HfO₂S₃SeZr, nanosheet, -1% biaxial strain in its plane | HSEsol | computed E_gap: 2.09 eV
Pt2InSb in Pmn21 | r2SCAN meta-GGA | computed E_gap: 0.00 eV
ordered In₀.₂₅Ga₀.₇₅Se₀.₇₅S₀.₂₅ in P3m1, +2.25% biaxial strain in the (0001) plane | PBE0@PBE | computed E_gap: 1.40 eV
Na₂O₂Pt in Immm | DFT (PBEsol) | computed E_gap: 1.47 eV
BeTe in F-43m | HSE06 hybrid DFT | computed E_gap: 2.72 eV [experiment: band gap 2.7 eV (zincblende)]
MgZnO2 in P3m1, P3m1 order with 33% unlike pairs | DFT (PBEsol) | computed E_gap: 1.56 eV [experiment: Mg0.5Zn0.5O (alloy): band gap 4.5 eV (film)]
ordered Zr₀.₅Hf₀.₅O₂ in P4̄m2 | GW (G₀W₀@PBE) | computed E_gap: 5.86 eV
CdZnSe2 in P3m1 | DFT (PBE) | computed E_gap: 0.62 eV [experiment: CdZnSe2 (alloy, F-43m): band gap 2.1 eV (experimental value quoted from Adachi's 2009 compilation)]
AlLaO₃ in I4/mcm, +3% uniaxial strain along [001] | DFT (PBE) | computed E_gap: 3.20 eV [experiment: unstrained AlLaO3 (amorphous): band gap 5.6 eV]
MgS in P6₃mc, +1.2% biaxial strain in the (0001) plane | HSE06@PBE | computed E_gap: 4.47 eV
HfO₄Si in C2/c | HSE06@PBE | computed E_gap: 6.07 eV [experiment: HfO4Si (amorphous): band gap 6.0 eV]
BrCuO₂Sr₂ in R3̄m | r2SCANh | computed E_gap: 3.83 eV
GePbTe₂Tl₂, nanosheet, +2.4% uniaxial strain along a shortest lattice vector, other dimensions held | DFT (PBE) | computed E_gap: 0.00 eV
ordered TiSi₀.₅Ge₀.₅ in Pmmm, -1.2% biaxial strain in the (100) plane | DFT-LDA | computed E_gap: 0.00 eV
B₂FeNi in Imma | MS2 | computed E_gap: 0.00 eV
CuInO₂ in R3m, at 1.5 GPa | DFT-LDA | computed E_gap: 0.00 eV
As₂RuSn in R3m | DFT (PBEsol) | computed E_gap: 0.00 eV
Pb3Si3N8 in R3 | B3LYP | computed E_gap: 1.77 eV
ordered Cd₀.₂₅Hg₀.₇₅S₀.₂₅Te₀.₇₅ in Pmm2, +1.5% uniaxial strain along [100] | HSE06 hybrid DFT (remark: doubtful: the step to a band edge, which was taken from another method's bands, may not hold here) | computed E_gap: 0.00 eV
HfTaNbN3 in P3m1 | DFT (PBE) | computed E_gap: 0.00 eV
fluorite CdF₂ | GW (G₀W₀@PBE) | computed E_gap: 5.17 eV [experiment: band gap 7.8 eV (an indirect gap, at an unstated temperature)]
Ba₂CaIrO₆ in Fm3̄m, +2.4% uniaxial strain along [001], other dimensions held | DFT (PBE) (remark: not the ground state) | computed E_gap: 0.00 eV
2H-SiC in P63mc, +0.75% biaxial strain in the (0001) plane | PBE0 | computed E_gap: 4.00 eV [experiment: unstrained SiC (2H, P63mc): band gap 3.33 eV]
ordered W₀.₅Mo₀.₅Se₂ in P6̄m2 | DFT-LDA | computed E_gap: 0.76 eV [experiment: W0.5Mo0.5Se2 (monolayer, P63/mmc): optical gap 1.65 eV (monolayer, 12 K, photoluminescence)]